Simulation summary

With r2SCAN, we obtain for TlRaO3 in I4/mcm a volume per atom of 16.4 Å^3/atom. With r2SCAN+rVV10, we obtain for Li4Tl(CN2)2(NH2) in Cmm2 a volume per atom of 11.9 Å^3/atom. Calculations on YTiTaO6 (yttrium titanium tantalate) in P3 with r2SCANh yield a volume per atom of 12.4 Å^3/atom. Experimentally, CdAl2S4 (I-4) has a volume of 22.82 Å³/atom (diffraction). Calculations on spinel cadmium thioaluminate with r2SCAN yield a volume per atom of 19.5 Å^3/atom.